{"formula": "quaternary Heusler MnCoNiSn", "xc": "PBEsol, quasi-harmonic to first order", "average linear thermal expansion coefficient at room temperature (PBEsol) [10⁻⁶/K]": 10.1, "DFT-PBEsol average linear TEC in the range 300–1000 K [10⁻⁶/K]": 10.6, "Grüneisen γ (PBEsol, 300 K)": 1.66, "PBEsol thermal pressure coefficient at room temperature [MPa/K]": 5.04}
{"formula": "MnSn2", "sg": "#140", "xc": "PBEsol, quasi-harmonic to first order", "remark": "relaxed again to a volume 10% smaller than its try's", "average linear thermal expansion coefficient at room temperature (PBEsol) [10⁻⁶/K]": 17.4, "DFT-PBEsol average linear TEC in the range 300–1000 K [10⁻⁶/K]": 17.6, "Grüneisen γ (PBEsol, 300 K)": 1.86, "PBEsol thermal pressure coefficient at room temperature [MPa/K]": 3.94}
{"formula": "CuAlTe2", "sg": "#122", "experiment": "linear thermal expansion coefficient = 9.13 10⁻⁶/K (chalcopyrite, powder, 298 K, average over directions, (2a+c)/3, X-ray diffraction)", "xc": "PBEsol, quasi-harmonic to first order", "average linear thermal expansion coefficient at room temperature (PBEsol) [10⁻⁶/K]": 7.6, "DFT-PBEsol average linear TEC in the range 300–1000 K [10⁻⁶/K]": 8.2, "Grüneisen γ (PBEsol, 300 K)": 0.90, "PBEsol thermal pressure coefficient at room temperature [MPa/K]": 1.30}
{"formula": "B2 FeCo", "sg": "Pm-3m", "xc": "PBEsol, quasi-harmonic to first order", "average linear thermal expansion coefficient at room temperature (PBEsol) [10⁻⁶/K]": 7.6, "DFT-PBEsol average linear TEC in the range 300–1000 K [10⁻⁶/K]": 8.1, "Grüneisen γ (PBEsol, 300 K)": 1.41, "PBEsol thermal pressure coefficient at room temperature [MPa/K]": 4.92}
{"formula": "FeCo7", "sg": "#225", "xc": "PBEsol, quasi-harmonic to first order", "average linear thermal expansion coefficient at room temperature (PBEsol) [10⁻⁶/K]": 10.33, "DFT-PBEsol average linear TEC in the range 300–1000 K [10⁻⁶/K]": 10.9, "Grüneisen γ (PBEsol, 300 K)": 1.90, "PBEsol thermal pressure coefficient at room temperature [MPa/K]": 7.06}
{"formula": "fcc Co", "experiment": "linear thermal expansion coefficient = 12.3 10⁻⁶/K (cubic, 298 K); Co (P63/mmc): Grüneisen parameter = 2 (295 K, from tabulated expansion)", "xc": "PBEsol, quasi-harmonic to first order", "average linear thermal expansion coefficient at room temperature (PBEsol) [10⁻⁶/K]": 10.45, "DFT-PBEsol average linear TEC in the range 300–1000 K [10⁻⁶/K]": 11.2, "Grüneisen γ (PBEsol, 300 K)": 1.97, "PBEsol thermal pressure coefficient at room temperature [MPa/K]": 7.41}
{"formula": "LaMg2Ni9", "sg": "#166", "xc": "PBEsol, quasi-harmonic to first order", "average linear thermal expansion coefficient at room temperature (PBEsol) [10⁻⁶/K]": 11.4, "DFT-PBEsol average linear TEC in the range 300–1000 K [10⁻⁶/K]": 12.4, "Grüneisen γ (PBEsol, 300 K)": 1.63, "PBEsol thermal pressure coefficient at room temperature [MPa/K]": 4.88}